DFT results

trigonal HgPd₂Te₃ in P3̄m1 by PET-OMat-S (machine-learned potential) → volume 25.6 Å³/atom
tetragonal CoLa₂MnSi₂ in P4̄m2 by GGA-PBEsol → volume 19.3 Å³/atom
Zr2Pt2Si3Ge in Pm by MACE-MPA-0 (machine-learned potential) → volume 16.6 Å³/atom
Ag3Au2CuSn6 in R-3 by GGA-PBEsol → volume 21.9 Å³/atom
orthorhombic Ge₂Pt in Pnnm by GGA-PBE → volume 18.5 Å³/atom [experiment: volume = 17.39 Å³/atom (diffraction)]
monoclinic Se₃TeW₂ in C2/m by PBE+D3(BJ) → volume 21.0 Å³/atom
cubic CdHg₃Te₄ in P4̄3m by PBE+D3 → volume 35.6 Å³/atom
monoclinic InLuO₃ in C2/m by GGA-PBE → volume 13.9 Å³/atom